Simulation summary

We ran HSE06 on cubic AlCuNiZr (F-43m) (under biaxial strain of -0.75% in the (001) plane) and found that its cell volume per atom is 14.4 Å^3/atom.
When SrNbNO2 (I4cm) is calculated with vdW-DF3-opt1, the cell volume per atom is 13.1 Å^3/atom.
We ran HSE06 on AuBiOTe (Cmme) and found that its cell volume per atom is 21.7 Å^3/atom.
We ran HSE06 on monoclinic FeCaOS (P21) and found that its cell volume per atom is 17.9 Å^3/atom. Experimentally, FeCaOS (P63mc) has a volume of 17.29 Å³/atom (293 K, diffraction).
We ran rSCAN on tetragonal B3N2P (I-4m2) (pressurized to 20 GPa) and found that its cell volume per atom is 7.1 Å^3/atom.
We ran r2SCAN on rhombohedral FeInNAs (R3m) (remark: doubtful) and found that its cell volume per atom is 16.8 Å^3/atom.
We ran rev-vdW-DF2 on rhombohedral InRh2Ba (R-3m) and found that its cell volume per atom is 25.6 Å^3/atom.
We ran MACE-MPA-0 (machine-learned potential) on trigonal Gd2BaO3 (P-3m1) (remark: not the ground state) and found that its cell volume per atom is 17.1 Å^3/atom.